Computed values

Rh3FeMn2Zr6 in Cmmm, orthorhombic by OFR2 (remark: doubtful: it includes the strain energy of another functional's geometry) → E_form -0.5 eV per atom
α-quartz SiO2 in P3221 by HSE06 (remark: doubtful: it includes the strain energy of another functional's geometry) → E_form -2.9 eV per atom; vs experiment: formation enthalpy = -910.6 kJ/mol (298.15 K, CODATA key value)
PbCd2S2Se in P1, triclinic by LDA (remark: doubtful: it includes the strain energy of another functional's geometry) → E_form -0.5 eV per atom
Au5AgCd2 in I4/mmm, tetragonal by HSE06 → E_form -0.1 eV per atom
In2Pt3Sr in P6/mmm, hexagonal by mBEEF → E_form -0.7 eV per atom
Pd2ZrCa in P4/mmm, tetragonal by HSE06 (remark: doubtful: it includes the strain energy of another functional's geometry) → E_form -0.8 eV per atom
Zn3La3Si2Ge in R32, rhombohedral by PBEsol → E_form -0.7 eV per atom
AlMoNbTi in P4mm, tetragonal by TM → E_form -0.3 eV per atom
Ni3Y2P4 in P-4m2, tetragonal by r²SCAN → E_form -1.1 eV per atom
Sn4Cu in Ccce, orthorhombic by MACE-MPA-0 (machine-learned potential) → E_form 0.0 eV per atom
Mg3ZnZr4Bi4 in I4mm by r²SCAN+SOC → E_form -0.4 eV per atom
YCuSn in P4/nmm by HSE06 → E_form -0.7 eV per atom
Ca2NH in R-3m, rhombohedral by PBEsol → E_form -0.9 eV per atom
Zn6Ti3Si2Ge in C2/m, monoclinic by HSE06 → E_form -0.3 eV per atom
FeCaO4 in I41/a, tetragonal by PBEsol (remark: doubtful: two programs disagree under PBEsol) → E_form -1.7 eV per atom
Ti2Ga in P63/mmc by PET-OMAD-S (machine-learned potential) → E_form -0.4 eV per atom; vs experiment: formation enthalpy = -117 kJ/mol (powder, 298 K, direct synthesis calorimetry)